First-principles data

Within DFT (r2SCAN), Ca2LaNbO6 (R3) (-1% biaxial strain in the (0001) plane) is found to have a strain-induced change in total energy of 2.266 meV atom⁻¹ and a mean in-plane stress σ∥ (positive = tensile) of -2.542 GPa.

Within optB88-vdW, Sr2Ge4Te5S (C2/m) is found to have a hole eff. mass (directional harmonic avg.) of 0.186 m_e.

In the lab, unstrained Sr2Sb2O2S3 (P21/c) shows a band gap of 2.44 eV (powder, diffuse reflectance). Sr2Sb2O2S3 (C2/m) (-1.2% biaxial strain in the (001) plane) was studied in DFT (r2SCAN), where its calculated smallest valence-to-conduction band gap at the same k-point equals 1.500 eV.

Within optB88-vdW+U+SOC, manganese monotelluride (Cmc21) ((100) biaxial strain, ε = -1.2%) is found to have a magnetization M of 0.00 Bohr magnetons per atom.

Zn3PI3 (Pm) was studied in HSE03, where its calculated smallest valence-to-conduction band gap at the same k-point equals 2.833 eV.

When PbS (Fm-3m) is measured, the volume is 25.86 Å³/atom (120 K, diffraction). Within SCAN+rVV10, galena (lead sulphide) (Fm-3m) is found to have a V/N of 26.1 Å³/atom.

SnGeSe3 (R-3) was studied in DFT-PBEsol, where its lattice parameter a equals 6.634 Å, its c equals 19.24 Å, its crystal density equals 5.820 g/cm^3, its mean NN distance equals 2.619 Å and its mean interatomic distance between germanium and its 6 nearest neighbouring atoms equals 2.655 Å.

Within hybrid DFT (HSE06), W2IrNi (Pmm2) (remark: without LO-TO splitting) is found to have a highest-frequency Γ mode without LO–TO splitting of 229 1/cm.